DFT results

Q: What does PBE give for PtPdSi₂ in Pmn2₁, No. 31 ((100) in-plane biaxial strain of +2.4%)?
A: The V/N is 15 Å³/atom.

Q: What does SevenNet-l3i5 (machine-learned potential) give for Ag₂CuIn in Pmm2, No. 25?
A: The V/N is 18 Å³/atom.

Task: estimate the PBE result for NbSnSe2Te2 in P2/m.
Answer: V/N 29 Å³/atom

Task: estimate the LDA result for MnFeCo₃Pt₃ in Pmmm, No. 47.
Answer: V/N 12 Å³/atom

Q: What does LDA give for Mo₄Se₅S₃ in Cm, No. 8 (ε_[010] = -0.5%, uniaxial)?
A: The V/N is 19 Å³/atom.

Task: estimate the optB88-vdW result for CsCl-type RuSi ((001) in-plane biaxial strain of +1%).
Answer: V/N 13 Å³/atom

Task: estimate the SevenNet-0 (machine-learned potential) result for Zr₂CN in P4/mmm, No. 123.
Answer: V/N 13 Å³/atom

Task: estimate the PBE result for Li4Au2GaPb in R3m.
Answer: V/N 17 Å³/atom

Q: What does PBEsol give for Ni₂ZnSi in Fm3̄m, No. 225?
A: The V/N is 11 Å³/atom.

Task: estimate the PBE result for In₃AlAs₄ in R3m, No. 160 ((0001) in-plane biaxial strain of +1.5%).
Answer: V/N 29 Å³/atom

In the lab, HgTe (F-43m) shows a volume of 34.01 Å³/atom (diffraction).
Q: What does WC give for wurtzite HgTe in P6₃mc, No. 186?
A: The V/N is 35 Å³/atom.

Task: estimate the SevenNet-0+D3(BJ) (machine-learned potential) result for ZrSi₃O₈ in P4̄m2, No. 115 (external pressure of 6 GPa).
Answer: V/N 19 Å³/atom

In experiments on SiO2 (P42/mnm), the volume is 7.77 Å³/atom (300 K, diffraction).
Q: What does PET-OMAD-S (machine-learned potential) give for stishovite (SiO₂) in P4₂/mnm, No. 136?
A: The V/N is 8 Å³/atom.

Experiment gives TaGa3 (I4/mmm) at ambient pressure a volume of 16.05 Å³/atom (diffraction).
Task: estimate the PBEsol result for TaGa₃ in I4/mmm, No. 139 (external pressure of 3 GPa).
Answer: V/N 15 Å³/atom

Q: What does PBEsol give for Mn₂PCl in P3m1, No. 156 ((0001)-layered antiferromagnetic order)?
A: The V/N is 14 Å³/atom.

Task: estimate the SevenNet-0 (machine-learned potential) result for SnS₂ in I4/m, No. 87.
Answer: V/N 28 Å³/atom